Task: estimate the PBEsol result for tetragonal TaAg2Al5 [I4/mmm, no. 139].
Answer: lowest optical phonon at the zone centre (negative if imaginary) 80.87 cm⁻¹

Q: What does r2SCAN give for monoclinic BaPbHgO2I2 [Cm, no. 8]?
A: The formation energy is -1.53 eV/atom.

Q: What does PBEsol give for orthorhombic Pt5Ni3 [Cmmm, no. 65] (magnetic moments reversed on every other (100) plane)?
A: The density is 17.86 g/cm³ and the mean distance to the nearest neighbour is 2.611 Å.

Q: What does WC give for trigonal Ag2CuIn [P3m1, no. 156] (at 4 GPa) (remark: doubtful)?
A: The density of states within about 0.2 eV of the Fermi level is 0.260 states/eV per atom.

Task: estimate the MS0 result for orthorhombic NiAg3O6 [Cmmm, no. 65].
Answer: density of states within about 0.2 eV of the Fermi level 0.493 states/eV per atom

Q: What does HSE06+D3 give for SnH2F2 [C2/c] (at 2 GPa) (remark: doubtful: it relaxed to a cell whose proportions differ from the given one's by over 8%)?
A: The theoretical smallest direct gap is 7.030 eV and the hole mass (harmonic mean over directions) is 0.916 m_e.

Q: What does GFN1-xTB (tight binding) give for tetragonal Al4NPAs2 [P-4m2, no. 115]?
A: The elastic constant C44 is 28.84 GPa, the Poisson's ratio (Hill average) is 0.322, the Vickers hardness (empirical estimate) is 4.238 GPa, the longitudinal speed of sound in a polycrystal is 5.635 km/s, the transverse speed of sound in a polycrystal is 2.890 km/s and the elastic Debye temperature is 363.1 K.

Task: estimate the TASK result for monoclinic CoPtBr6 [C2/m, no. 12] (magnetic moments reversed on every other (001) plane).
Answer: magnetic moment 0.00 μB/atom

Task: estimate the SevenNet-l3i5 (machine-learned potential) result for Hg2Zn3Te5 [I-4m2] (+3% biaxial strain in the (001) plane).
Answer: volume 32.9 Å³/atom

Q: What does PET-OMat-S (machine-learned potential) give for Co4CdIn3 [P4/mmm] (on the lattice of Co4ZnIn3)?
A: The elastic constant C44 is 98.05 GPa, the Poisson's ratio (Hill average) is 0.329, the longitudinal speed of sound in a polycrystal is 5.004 km/s, the transverse speed of sound in a polycrystal is 2.524 km/s and the elastic Debye temperature is 346.5 K.

Q: What does PBEsol+DMFT give for monoclinic FePt2Co6 [C2/m, no. 12]?
A: The theoretical band gap is 0.00 eV.

Task: estimate the HSE06 result for double perovskite MgLa2GeO6 (under biaxial strain of -1% in the (0001) plane).
Answer: theoretical band gap 6.08 eV

Q: What does r2SCAN+D3(BJ) give for monoclinic AsFCl2 [Cm, no. 8] (remark: doubtful: it relaxed to a cell whose proportions differ from the given one's by over 8%)?
A: The theoretical band gap is 4.19 eV.

Q: What does WC give for tetragonal MnNi6In [P4/mmm, no. 123] (cell parameters taken from MnPd6In)?
A: The magnetic moment is 0.76 μB/atom.

Task: estimate the PET-MAD-S 1.6 (machine-learned potential) result for tetragonal Mg2Sc2Nb [I4/mmm, no. 139].
Answer: elastic constant C44 45.70 GPa, Poisson's ratio (Hill average) 0.297, longitudinal speed of sound in a polycrystal 5.038 km/s, transverse speed of sound in a polycrystal 2.709 km/s and elastic Debye temperature 320.3 K

Task: estimate the HSE06 result for monoclinic Ca2CoBiO6 [C2/m, no. 12].
Answer: theoretical band gap 2.10 eV

Q: What does B1WC give for tetragonal Cs2MnF5 [P4/mmm, no. 123] (under biaxial strain of +1% in the (001) plane) (remark: not the ground state; doubtful)?
A: The theoretical band gap is 2.59 eV.

Q: What does PBEsol give for monoclinic CaSbO3 [C2/m, no. 12]?
A: The electron effective mass is 0.45 m_e.

Task: estimate the HISS result for orthorhombic SrLaVO4 [Fmm2, no. 42].
Answer: largest spin moment on one atom 1.602 μB

Task: estimate the r2SCAN result for monoclinic Cu4HfGeO8 [C2/m, no. 12].
Answer: magnetic moment 0.29 μB/atom

Task: estimate the PET-OMat-S (machine-learned potential) result for rhombohedral Li2Ni3As [R-3m, no. 166].
Answer: elastic constant C44 50.68 GPa, Poisson's ratio (Hill average) 0.286, longitudinal speed of sound in a polycrystal 5.554 km/s, transverse speed of sound in a polycrystal 3.039 km/s and elastic Debye temperature 430.8 K

Task: estimate the PBEsol result for Hf2TiGe2 [P4/mbm].
Answer: density of states within about 0.2 eV of the Fermi level 0.855 states/eV per atom, shear modulus (Hill average) 94.35 GPa, Young's modulus (Hill average) 232.8 GPa, elastic constant C11 267.1 GPa, elastic constant C12 77.26 GPa and elastic constant C13 99.56 GPa

Q: What does PBEsol give for Ti4PbSiN2 [P-6m2]?
A: The theoretical band gap is 0.00 eV.

Task: estimate the PET-OMat-S (machine-learned potential) result for Cs3Rb2CuBiSb [R3m].
Answer: volume 44.8 Å³/atom

Task: estimate the PET-OMat-S (machine-learned potential) result for FeMnSe3 [P21/m] (remark: without LO-TO splitting).
Answer: highest zone-center phonon 247 cm-1

Task: estimate the r2SCAN+rVV10 result for tetragonal Cr4InGa [P4/nmm, no. 129] (remark: doubtful: it includes the strain energy of another functional's geometry).
Answer: formation energy 0.15 eV/atom

Q: What does rVV10 give for orthorhombic C12H8O4S4 [C222_1, no. 20] (under biaxial strain of -2.4% in the (001) plane)?
A: The energy relative to the unstrained cell is 3.374 meV/atom and the mean in-plane stress, positive in tension is -2.327 GPa.

Task: estimate the vdW-DF3-opt1 result for hexagonal Zr2NiSi3 [P6_3/mmc, no. 194].
Answer: density of states within about 0.4 eV of the Fermi level 0.416 states/eV per atom

Task: estimate the PET-OMat-S (machine-learned potential) result for rhombohedral Mg2GaN [R-3m, no. 166].
Answer: elastic constant C44 16.79 GPa, Poisson's ratio (Hill average) 0.262, longitudinal speed of sound in a polycrystal 5.585 km/s, transverse speed of sound in a polycrystal 3.171 km/s and elastic Debye temperature 418.0 K

Q: What does GLLB-SC give for chalcopyrite-type zinc silicon phosphide (-2.4% (110) biaxial strain, out-of-plane dimension fixed)?
A: The theoretical smallest direct gap is 1.874 eV.
Experiment gives unstrained ZnSiP2 (I-42d) a smallest direct gap of 2.96 eV (300 K, electroreflectance).

Task: estimate the GFN1-xTB (tight binding) result for hcp ruthenium [P6_3/mmc, no. 194].
Answer: bulk modulus 217 GPa
In the lab, it shows a bulk modulus of 320.8 GPa (hcp).

Task: estimate the Hartree-Fock result for orthorhombic SrAg2GeS4 [Pmn2_1, no. 31].
Answer: theoretical band gap 9.11 eV
Experiment gives SrAg2GeS4 (tetragonal Ag2BaGeS4 type, I-42m) a band gap of 1.73 eV (powder, diffuse reflectance).